First-principles data

In the lab, unstrained ScCuO2 (3-layer polytype, R-3m) shows an optical gap of 3.88 eV (powder, UV-vis absorption spectra). TASK gives delafossite ScCuO2 in R-3m (+3% biaxial strain in the (11-20) plane) a calculated E_gap of 2.82 eV. r2SCAN gives RhNi₄ in I4/mmm ((001) biaxial strain, ε = +2%) a calculated E_gap of 0.00 eV. HSE06 predicts that Pd₃PtCu₄ in Im3̄m has a calculated E_gap of 0.00 eV. PBEsol+D3(BJ) predicts that Cs₂KSbF₆ in Fm3̄m has a calculated E_gap of 4.13 eV. HSE06 predicts that InAl₄P₄Sb in R3m ((0001) biaxial strain, ε = +1%) has a calculated E_gap of 1.02 eV. HSEsol predicts that La₃In₄Ge₂ in C2/m has a calculated E_gap of 0.00 eV. HSE06 predicts that GeHfO₃ in Pm3̄m (at p = 12 GPa) has a calculated E_gap of 2.76 eV. PBEsol predicts that MnFe₂Co₄Pt₂ in P3m1 ((0001) biaxial strain, ε = +2%) has a calculated E_gap of 0.00 eV. PBEsol gives Ta₈Hg in I4/mmm (+2.4% [110] uniaxial strain, lateral dimensions fixed) a calculated E_gap of 0.00 eV. HSE06 predicts that BaRhSbO₆ in P3̄1c has a calculated E_gap of 1.60 eV. r2SCAN-L predicts that NpPd₂Si₂ in I4/mmm ((110) biaxial strain, ε = +3.6%) (remark: not the ground state) has a calculated E_gap of 0.00 eV. HSE06 gives V₂CoIrSi₂ in P4̄m2 a calculated E_gap of 1.23 eV. Measurements on unstrained CaIrO3 (post-perovskite, Cmcm) find a band gap of 0.34 eV (resistivity). PBEsol predicts that calcium iridate (CaIrO₃) in P6₃22 ((0001) biaxial strain, ε = +1.5%) has a calculated E_gap of 0.00 eV. In experiments on SnSe (orthorhombic distorted rock salt), the band gap is 0.9 eV (300 K, indirect). r2SCAN gives SnSe in I4/m a calculated E_gap of 1.31 eV. vdW-DF2 gives Sr₂N₂S in C2/c (same cell size and shape as Ca₂N₂S) a calculated E_gap of 0.00 eV. PBEsol gives Mg7Pb in P-6m2 a calculated E_gap of 0.00 eV.